crystal	space group	system	measured	theory	rigidity modulus [GPa]	Young modulus [GPa]
HgInPTe	R3m	-	-	r²SCAN+rVV10	20	53
trivanadium silicide (V3Si)	P4_2/n, #86	-	V3Si (Pm-3n): Young's modulus 213 GPa (ultrasonic)	DFT-r2SCAN	52	143
Pr5As4Te	Immm, #71	-	-	DFT-r2SCAN	46	113
CaMgPt2P2	Pmc21	-	-	DFT-r2SCAN	41	109
CdIn4As4S	R3m, #160	-	-	r²SCAN+rVV10	26	68
Hf2Te	P6_3/mmc, #194	-	-	DFT-r2SCAN	66	164
MnNiP2	Pmc2_1, #26	no spin	-	DFT-r2SCAN	109	274
Ag5Cd8	I-43m, #217	-	-	r²SCAN+rVV10	45	116